Computed values

## Ni2RuGe4 [No. 166]
r2SCAN meta-GGA results
formation energy per atom: -0.14 eV per atom

## Ga6HgCa [No. 123], external pressure of 5 GPa
MS2 results
density of states within about 0.2 eV of the Fermi energy: 0.248 states/eV per atom

## Sn4Mn6ScGe2 [No. 191]
DFT (PBE) results
largest local magnetic moment (spin contribution): 2.270 μ_B

## Ni5Pt7 [No. 25]
DFT (PBEsol) results
density of states within about 0.4 eV of the Fermi energy: 1.443 states/eV per atom
spin polarization near the Fermi level: -39.37 %
Hill-averaged shear modulus GH: 92.80 GPa
VRH-averaged elastic modulus E: 248.3 GPa
largest local magnetic moment (spin contribution): 0.797 μ_B
Poisson's ratio νH in the Hill approximation: 0.338

## TaCu [Pm-3m]
HSE06 hybrid DFT results
remark: doubtful: it includes the strain energy of another functional's geometry
formation energy per atom: 0.22 eV per atom

## Al4NiCoPt2 [No. 99]
DFT (PBEsol) results
mean atomic volume: 12.9 A^3/atom

## SnNiAu2 [No. 123]
HSE06 hybrid DFT results
remark: without LO-TO splitting
highest phonon wavenumber at q = 0 (without LO–TO splitting): 175 cm^-1

## SiO2 [No. 141]
vdW-DF2 results
mean atomic volume: 9.1 A^3/atom
measured: SiO2 (P3221): volume = 13.03 Å³/atom (diffraction)